DFT results

SrCaGa₄O₈ (Imm2), neutral Sr-on-Ga antisite (Sr_{Ga}), supercell size: 28 atoms
functional: GW (G0W0 from r2SCAN)
calculated maximum gap around the Fermi energy: 3.099 eV
calculated energy of the lowest unoccupied state relative to the highest occupied state: 1.526 eV

MnRuP₄ (P2/m)
functional: vdW-DF-cx
net magnetization: 0.17 Bohr magnetons per atom

VPd₃ (Pm3̄m)
functional: GGA-PBEsol
atomic volume: 14.1 Å³ per atom
experimental value: VPd3 (I4/mmm): volume = 14.34 Å³/atom (diffraction)

La₃RhNi₂Sn₃ (P6̄2m), (101̄0) surface plane, film thickness 19.2 Å
functional: r²SCAN
density of electronic states g(E) within roughly 0.2 eV on either side of the Fermi level: 0.432 states/eV per atom

In₄Ga₄As₇Sb (Pm), Mg-for-In substitution (Mg_{In}) (site 4 of 4), on 1 of 8 sublattice sites
functional: HSE
calculated energy of the lowest unoccupied state relative to the highest occupied state: 0.000 eV

BaLaNi2As2 (P-3m1)
functional: GGA-PBEsol
atomic volume: 21.5 Å³ per atom

Sn₂Sb₂Se₅ (P3̄m1)
functional: r2SCAN+rVV10
cell parameter a: 4.109 Å
c: 16.64 Å

blue gold (AuIn₂), Mg-for-In substitution (Mg_{In}), on 1 of 16 sublattice sites
functional: r2SCAN+SOC
remark: doubtful
density of electronic states g(E) within roughly 0.4 eV on either side of the Fermi level: 0.292 states/eV per atom